First-principles data

Q: What does r²SCAN give for CaAu$_4$ZnIn$_2$ (R-3m)?
A: The Ca-site V$_{zz}$ is 0.42 ×10²¹ V/m², the η of the EFG at Ca is 0.00, the Ca NQCC (absolute value) is 0.410 MHz, the position of the highest-frequency peak in the calcium NQR spectrum is 0.088 MHz, the Zn-site V$_{zz}$ is 2.89 ×10²¹ V/m² and the η of the EFG at Zn is 0.00.

Task: estimate the HSE result for Ca$_8$AuP$_5$ (I-4).
Answer: calculated energy band gap 1.69 eV

Task: estimate the r²SCAN+rVV10 result for C$_{11}$H$_8$Cl$_2$N$_2$OS (P-1).
Answer: incompressibility 12 GPa

Task: estimate the r²SCAN result for KAu4In6 (P-6m2).
Answer: absorption cross section per particle volume (C$_{abs}$/V) for a small sphere immersed in water, 400 to 700 nm 14 μm²/μm³ and absorption cross section per particle volume (C$_{abs}$/V) for a small sphere immersed in water, 700 to 1350 nm 2.4 μm²/μm³

Task: estimate the r²SCAN+rVV10 result for Tl2ZnGeSe4 (I-42m).
Answer: ⟨V$_{Bader}$⟩(Tl) 26.8 Å^3, ⟨V$_{Bader}$⟩(Zn) 14.5 Å^3, ⟨V$_{Bader}$⟩(Ge) 15.3 Å^3 and ⟨V$_{Bader}$⟩(Se) 30.8 Å^3

Task: estimate the r²SCAN+U result for Li$_7$MoO$_6$ (P1).
Answer: heat of formation -2.10 eV atom⁻¹

Q: What does r²SCAN give for Sr$_5$Ga$_5$Sn (P-6m2)?
A: The volume per atom is 27.6 Å³/atom.

Q: What does r²SCAN give for TiNbNi (Fmmm)?
A: The density of states at the Fermi energy is 0.86 per eV per atom.

Task: estimate the r²SCAN result for CdThTeO6 (P-31c).
Answer: Te-site V$_{zz}$ 0.76 ×10²¹ V/m², η of the EFG at Te 0.00, O-site V$_{zz}$ 10.3 ×10²¹ V/m², η of the EFG at O 0.54, O NQCC (absolute value) 6.41 MHz and position of the highest-frequency peak in the oxygen NQR spectrum 1.83 MHz

Task: estimate the r²SCAN+U result for CrVO$_4$ (C2/m).
Answer: volume per atom 11.3 Å³/atom
As measured, CrVO4 (Cmcm) has a volume of 11.38 Å³/atom (diffraction).

Task: estimate the r²SCAN+rVV10 result for Hf$_2$SbSe$_6$ (C2/m).
Answer: density of states at the Fermi energy 0.22 per eV per atom

Task: estimate the r²SCAN + spin-orbit coupling result for ordered BaAgSb$_{0.5}$P$_{0.5}$ (P-6m2).
Answer: spin splitting of the valence band 0.00 meV and spin splitting Δ$_{CB}$ 0.00 meV

Q: What does r²SCAN give for KCuPdS$_5$ (P2$_1$/m)?
A: The electron effective mass at 16° from the c axis is 1.4 m0, the m$_e$*[010] is 2.4 m0 and the effective electron mass at 16° to the a* axis is 3.4 m0.

Task: estimate the r²SCAN result for Ni$_2$PtSn (P4/mmm).
Answer: N_3d(E$_F$) of Ni in states/(eV·Ni atom) 0.52, N_5d(E$_F$) of Pt in states/(eV·Pt atom) 0.28, N_5s(E$_F$) of Sn in states/(eV·Sn atom) 0.001 and N_5p(E$_F$) of Sn in states/(eV·Sn atom) 0.088

Task: estimate the HSE result for YbBe$_2$AsP (P3m1).
Answer: calculated energy band gap 0.62 eV

Q: What does r²SCAN give for TiNi$_4$Rh (P6/mmm)?
A: The average QTAIM charge of Ti is 1.51 e, the average QTAIM charge of Ni is -0.23 e and the average QTAIM charge of Rh is -0.58 e.